DFT results

1. BaSr3S4 (P4/mmm): rSCAN computed E_gap 2.71 eV
2. PbZnF6 (No. 148): mBJ computed E_gap 3.55 eV
3. RbCN (No. 59): M06-HF computed E_gap 12.70 eV
4. zinc molybdenum oxide (ZnMoO4) (No. 88), 8 GPa: PBEsol+U (remark: doubtful: it relaxed to a cell whose proportions differ from the given one's by over 8%) computed E_gap 0.80 eV; vs experiment: ZnMoO4 (P2/c): optical gap 3.17 eV (at an unstated temperature, by optical absorption, on a powder of microcrystals)